- Pd2InBi (P4/mmm, No. 123): DFT-r2SCAN bulk modulus B 106 GPa
- Ba2Be2HfO6 (R-3m): DD-r2SCANH with spin-orbit coupling calculated VBM–CBM gap 7.7 eV
- BeSiTe3 (C2/m, No. 12): r2SCAN+rVV10 E_form -0.2 eV/atom
- NiV2O6 (P42/mnm, No. 136): r2SCAN+U maximum atomic magnetic moment μ_max 1.64 Bohr magnetons, μ_0M_s 0.00 T, energetic preference for ferromagnetism over the lowest-lying alternative ordering -3 meV per magnetic atom
- Cr3Si-type Zr3Pb: DFT-PBE net spin moment 0.0 μB/atom
- Li4BiS2Br3 (P3m1, No. 156): r2SCAN+D4 energy relative to the most stable decomposition products 10 meV atom⁻¹
- CaCdHf2O6 (Pmn21, No. 31): r2SCANh calculated smallest direct band-gap energy Eg,dir 4.82 eV, bandgap calculated with spin–orbit coupling (SOC) 4.79 eV, density ρ 8.04 g/cm3, energy relative to the most stable decomposition products 10 meV atom⁻¹
- RbSbF6 (R-3): DFT-HSE06 calculated smallest direct band-gap energy Eg,dir 7.84 eV
- Co2AlSi2 (P3m1, No. 156): DFT-r2SCAN mean atomic volume 12 Å³/atom
- LiCaAlF6 (P312, No. 149): DFT-r2SCAN density ρ 3.01 g/cm3, energy relative to the most stable decomposition products -18 meV atom⁻¹, E_coh per atom 5.26 eV/atom; vs experimental value: LiCaAlF6 (colquiriite, P-31c): density = 2.94 g/cm³ (measured specific gravity)
- HgCoO2 (Fdd2, No. 43): r2SCAN+U E_form -0.8 eV/atom
- MnCoB (Cmcm): DFT-r2SCAN maximum atomic magnetic moment μ_max 2.64 Bohr magnetons, μ_0M_s 1.82 T, spin polarization ratio at the Fermi energy (absolute value) 12 %, energetic preference for ferromagnetism over the lowest-lying alternative ordering 48 meV per magnetic atom
- KLa2Cl5 (I4/mcm): HSE06+D3 net spin moment 0.0 μB/atom
- CrTiO4 (P2/c, No. 13): DFT-PBE maximum atomic magnetic moment μ_max 1.66 Bohr magnetons, μ_0M_s 0.35 T, spin polarization ratio at the Fermi energy (absolute value) 100 %, energetic preference for ferromagnetism over the lowest-lying alternative ordering 19 meV per magnetic atom
- Lu2Mg3Co2 (Cmmm, No. 65): DFT-r2SCAN net spin moment 0.0 μB/atom
- CrVO4 (P43, No. 78): r2SCAN+U density ρ 4.62 g/cm3, energy relative to the most stable decomposition products 43 meV atom⁻¹
- LaRh(BO3)2 (R-3, No. 148): DFT-HSE06 calculated VBM–CBM gap 3.8 eV
- KAuS (Cmcm, No. 63): DFT-PBE mean atomic volume 30 Å³/atom; vs experimental value: volume = 26.89 Å³/atom (diffraction)
- Rb2PdI4Br2 (I4/mmm): HSEsol calculated VBM–CBM gap 0.4 eV
- Cu2ZnO3 (F222, No. 22): r2SCAN+rVV10 maximum atomic magnetic moment μ_max 0.61 Bohr magnetons, μ_0M_s 0.00 T, energetic preference for ferromagnetism over the lowest-lying alternative ordering -26.3 meV per magnetic atom
- NaTaWO6 (Ima2, No. 46): DFT-r2SCAN density ρ 5.77 g/cm3, energy relative to the most stable decomposition products 28 meV atom⁻¹, E_coh per atom 6.40 eV/atom
- Sr2Ni5O10Br2 (P-1, No. 2): r2SCAN+rVV10 density ρ 4.30 g/cm3, energy relative to the most stable decomposition products 36 meV atom⁻¹, E_coh per atom 4.63 eV/atom
- 3R-AgInO2: r2SCAN+rVV10 density ρ 7.25 g/cm3, energy relative to the most stable decomposition products -21 meV atom⁻¹, E_coh per atom 4.15 eV/atom
- Ba2SrF6 (P-3m1): DFT-HSE06 calculated VBM–CBM gap 8.7 eV